Task: estimate the DD-r²SCANH with spin-orbit coupling result for SrZnO2 (space group Pnma).
Answer: computed bandgap energy 5.1 eV
When SrZnO2 (Pnma) is measured, the band gap is 3.95 eV (nanostructure, optical absorption edge).

Task: estimate the r²SCAN+rVV10 result for InGa7N8 (space group Cm).
Answer: computed bandgap energy 1.9 eV

Q: What does hybrid DFT (HSE06) give for Ba2Cu2ZrSe5 (space group C2/m)?
A: The computed bandgap energy is 0.8 eV.

Q: What does DD-r²SCANH with spin-orbit coupling give for orthorhombic CuCdAlTe3 (space group C222_1, #20)?
A: The computed bandgap energy is 1.8 eV.